{"compound": "4H-silicon carbide", "space_group": "P6_3mc", "system": "P63mc configuration 1 prior to optimization", "expt.": "SiC (3C, F-43m): smallest direct gap = 5.8 eV (X5v-X1c critical point transition, assigned with band calculation, reflectivity)", "method": "SCAN", "calculated direct gap Eg,dir [eV]": 3.791}
{"compound": "tetragonal hafnium oxide", "space_group": "P4_2/nmc", "system": "(001) biaxial strain, ε∥ = -3.6%, ε⊥ = 0", "expt.": "unstrained HfO2 (monoclinic, P21/c): smallest direct gap = 5.61 eV (powder, 300 K, diffuse reflectance)", "method": "AM05", "calculated direct gap Eg,dir [eV]": 4.704}
{"compound": "B1 lithium chloride", "system": "biaxial ε∥ = +2%, (001) plane", "expt.": "unstrained LiCl (NaCl structure, Fm-3m): band gap = 9.5 eV (approximate value)", "method": "PBEsol", "calculated direct gap Eg,dir [eV]": 6.161}
{"compound": "rhombohedral calcium stannate", "space_group": "R3m", "method": "PBE0@PBE", "calculated direct gap Eg,dir [eV]": 5.269}
{"compound": "ferroelectric orthorhombic zirconia", "expt.": "ZrO2 (monoclinic, P21/c): smallest direct gap = 5.3 eV (electron energy loss spectroscopy)", "method": "HSE06@PBE", "calculated direct gap Eg,dir [eV]": 6.039}
{"compound": "orthorhombic germanium difluoride", "space_group": "Pnma", "system": "biaxial ε∥ = +1.5%, (010) plane", "method": "PBE0@PBE", "calculated direct gap Eg,dir [eV]": 6.341}
{"compound": "orthorhombic Ga3P2As", "space_group": "Imm2", "method": "GW (G0W0 from PBE)", "calculated direct gap Eg,dir [eV]": 1.895}
{"compound": "HfZrN2F2", "space_group": "P-4m2", "method": "PBEsol", "calculated direct gap Eg,dir [eV]": 3.633}
{"compound": "hexagonal CaKCO3F", "space_group": "P-6m2", "method": "GW (G0W0 from PBE)", "calculated direct gap Eg,dir [eV]": 6.972}
{"compound": "SrSn6N8", "space_group": "Imm2", "method": "HSE06@PBE", "calculated direct gap Eg,dir [eV]": 2.760}
{"compound": "rhombohedral PbSi5C4Ge2", "space_group": "R3", "method": "mBJ", "calculated direct gap Eg,dir [eV]": 0.706}
{"compound": "Cs2PbSnCl6", "space_group": "P4/m", "system": "-3% uniaxial strain along [110], other dimensions held", "method": "r2SCAN", "calculated direct gap Eg,dir [eV]": 1.584}
{"compound": "monoclinic AlIn3Sb4", "space_group": "Cm", "method": "r2SCAN", "calculated direct gap Eg,dir [eV]": 0.451}
{"compound": "In5GaP6", "space_group": "P31m", "method": "PBEsol", "calculated direct gap Eg,dir [eV]": 0.723}
{"compound": "orthorhombic TaBiPb2O6", "space_group": "Pmm2", "system": "6 GPa", "method": "HSE06@PBE", "calculated direct gap Eg,dir [eV]": 1.911}
{"compound": "cubic gallium nitride", "space_group": "Fm-3m", "system": "fixed AlN cell", "expt.": "unstrained GaN (wurtzite, P63mc): band gap = 3.4 eV (at Γ)", "method": "HSEsol", "calculated direct gap Eg,dir [eV]": 6.208}
{"compound": "cubic LiNaSiH6", "space_group": "F-43m", "method": "PBE", "calculated direct gap Eg,dir [eV]": 1.911}
{"compound": "monoclinic Pb2Sn6SSe5Te2", "space_group": "Pm", "method": "PBE0@PBE", "calculated direct gap Eg,dir [eV]": 1.895}
{"compound": "K2Te", "space_group": "Fm-3m", "method": "HSE06", "calculated direct gap Eg,dir [eV]": 2.915}
{"compound": "tetragonal aluminum niobate", "space_group": "I-4m2", "system": "fixed ScNbO4 cell", "method": "PBE", "calculated direct gap Eg,dir [eV]": 1.790}
{"compound": "spinel zinc indate", "method": "HSE06@PBE", "calculated direct gap Eg,dir [eV]": 2.648}
{"compound": "trigonal Mg2STe", "space_group": "P3m1", "method": "HSE06", "calculated direct gap Eg,dir [eV]": 2.376}
{"compound": "tetragonal Na2HI", "space_group": "P4/mmm", "system": "1 GPa", "method": "r2SCAN", "calculated direct gap Eg,dir [eV]": 2.238}
{"compound": "trigonal GaInCu2O4", "space_group": "P-3m1", "system": "+2.25% [1-100]/[0001] shear strain", "method": "r2SCAN", "calculated direct gap Eg,dir [eV]": 1.461}
{"compound": "monoclinic ZnHgCd4Te6", "space_group": "Cm", "system": "4 GPa", "method": "HSE06@PBE", "calculated direct gap Eg,dir [eV]": 1.321}
{"compound": "epsilon-iron monosilicide", "system": "biaxial ε∥ = +2%, (111) plane", "expt.": "unstrained FeSi (P213): smallest direct gap = 0.08 eV (single crystal, 4.2 K, infrared reflectivity and THz spectroscopy)", "method": "LDA", "remark": "doubtful: the gap is so narrow that the bands may be crossed or inverted", "calculated direct gap Eg,dir [eV]": 0.122}
{"compound": "chalcopyrite ZnSiAs2", "space_group": "I-42d", "system": "-3% biaxial strain in the (001) plane", "expt.": "unstrained ZnSiAs2 (I-42d): smallest direct gap = 2.13 eV (300 K, A transition, electroreflectance)", "method": "PBE", "calculated direct gap Eg,dir [eV]": 1.299}
{"compound": "monoclinic Y2GeSiO7", "space_group": "Cm", "method": "HSE06", "calculated direct gap Eg,dir [eV]": 6.147}
{"compound": "trigonal Bi2Mg2Ba", "space_group": "P-3m1", "system": "under uniaxial strain of -1.2% in the [0001] direction", "method": "GW (G0W0 from LDA)", "calculated direct gap Eg,dir [eV]": 1.191}
{"compound": "trigonal Sn2S3Se", "space_group": "P3m1", "system": "biaxial ε∥ = +1%, (0001) plane", "method": "PBE0@PBE", "calculated direct gap Eg,dir [eV]": 2.476}
{"compound": "trigonal ScInNAs", "space_group": "P3m1", "method": "SCAN", "calculated direct gap Eg,dir [eV]": 0.383}
{"compound": "tetragonal strontium hafnate", "space_group": "P4/mbm", "system": "biaxial ε∥ = -3%, (110) plane", "expt.": "SrHfO3 (Pnma): band gap = 6.1 eV (film, spectroscopic ellipsometry)", "method": "PBEsol", "calculated direct gap Eg,dir [eV]": 3.548}